Simulation summary

Calculations on Ru replacing Cd in cinnabar cadmium(II) telluride in P3121 (1/12 substitution) with rVV10 (remark: doubtful: the moment doesn't fit the electron count, so bands are partly filled on this k-mesh) yield a total spin moment per cell of 1.885 μ_B and a maximum spin magnetic moment on a single atom of 1.197 μ_B.

Calculations on Y replacing Bi (site 1 of 2) in rhombohedral barium bismuth oxide (1/6 substitution) with PBEsol yield an energy of substitution of -6.2 eV.

Calculations on Ni2AgCuIn8 in P422 with HSE06 yield a mean density of states in a window of roughly ±0.4 eV centred on E_F of 0.363 states/eV per atom.

Calculations on a neutral As-on-Al antisite (next to 2 As and 2 P) in In4Al4P3As5 in Cm (32-atom cell, from the pure elements) with r2SCAN+D3(BJ) (remark: doubtful: it includes the strain energy of another functional's geometry) yield an E_form of 2.7 eV.

Calculations on EuRhAl4Si2 in P4/mmm with HSE06 yield a mean density of states in a window of roughly ±0.4 eV centred on E_F of 0.196 states/eV per atom, a spin polarisation of the electronic states near the Fermi level of 5.84 % and a maximum spin magnetic moment on a single atom of 6.918 μ_B.

With PET-MAD-S 1.6 (machine-learned potential), we obtain for the (010) surface plane of CsSnFBr2 in P21/m (13.1 Å thick) a γ_surf of 0.2 J m-2.

With r2SCAN+D3(BJ), we obtain for Si replacing O (6-fold site) in Ba3SrNb2O9 in P-3m1 (1/18 substitution) (remark: doubtful: the moment doesn't fit the electron count, so bands are partly filled on this k-mesh) a total spin moment per cell of 0.875 μ_B and a maximum spin magnetic moment on a single atom of 0.353 μ_B.

With HISS, we obtain for a (010) film of Mg2PtAg3O6 (~14 Å slab cut parallel to {11-20} of the hexagonal parent structure, with Ba occupying the outermost Mg sites) a calculated energy gap of 0.0 eV.

With r2SCAN+SOC, we obtain for Ta replacing Sc (14-fold site) in Sc4PtPd2Zn in R-3m (1/16 substitution) (remark: doubtful: it includes the strain energy of another functional's geometry) an energy of substitution of 2.0 eV.

With r2SCAN, we obtain for the (11-20) surface of CaTiSb2 in R3m (6.0 Å film) a calculated energy gap of 0.2 eV.

Calculations on ScHf3Zr2 in P-62m with MS-PBEl yield a mean density of states in a window of roughly ±0.4 eV centred on E_F of 0.854 states/eV per atom.

With r2SCAN+SOC, we obtain for the (001) surface plane of CaPdIn2 in Cmcm (3.9 Å thick) a calculated energy gap of 0.0 eV.

With BEEF-vdW, we obtain for Zr replacing Hf (next to 4 C and 1 N) in Hf8C4N3 in C2/m (1/16 substitution) (remark: doubtful: it includes the strain energy of another functional's geometry) an energy of substitution of 0.1 eV.

With r2SCAN+D3(BJ), we obtain for a neutral Mo vacancy (next to 5 Mo and 3 V) in VMo6 in R-3m (28-atom cell, Mo-rich) (remark: doubtful) an E_form of 4.0 eV.

Calculations on the (100) surface plane of WPt4Cu3 in I4/mmm (5.8 Å thick) with HSE06 (remark: doubtful: it includes the strain energy of another functional's geometry) yield a γ_surf of 2.2 J m-2.

Calculations on BaSrGe2 in Pmc21 with r2SCAN+SOC yield a mean density of states in a window of roughly ±0.4 eV centred on E_F of 0.375 states/eV per atom.

Calculations on ZrCo3Ni3Si6 in Cmm2 with MACE-MPA-0 (machine-learned potential) yield a heat of formation of -0.6 eV atom⁻¹.

Calculations on P substituting for S in CaAg2SnS4 in I-42m (1 in 16) with r2SCAN yield an a of 6.160 Å, a lattice parameter c of 10.78 Å, an average distance from the impurity site to the 4 nearest atoms of 2.545 Å and an atomic volume change ΔΩ/Ω_0 of -0.243 %.

With PBEsol, we obtain for the (11-20) surface plane of Cs4BeP2 in R-3m (14.9 Å thick) a calculated energy gap of 0.7 eV.

With HSE06, we obtain for a neutral Pd-on-Se antisite in a sheet of palladium(II) selenite (supercell size: 40 atoms, reference: pure elements) (remark: doubtful: it includes the strain energy of another functional's geometry) an E_form of 4.1 eV.

Calculations on hcp elemental tin in P63/mmc with PBEsol yield a V/N of 26 Å3/atom. As measured, Sn (I41/amd) has a volume of 27.06 Å³/atom (298 K, diffraction).

With LDA, we obtain for the (110) surface plane of Cs2NaTiF6 in Fm-3m (12.3 Å thick) (remark: doubtful: the gap is so narrow that the bands may be crossed or inverted) a calculated energy gap of 0.0 eV.

Calculations on the (001) surface plane of lutetium sesquitelluride in Fddd (6.3 Å thick) with HISS+SOC yield a calculated energy gap of 2.0 eV.

With r2SCAN+D3(BJ), we obtain for the (010) surface plane of V3Cu in Cmmm (3.9 Å thick) a calculated energy gap of 0.0 eV.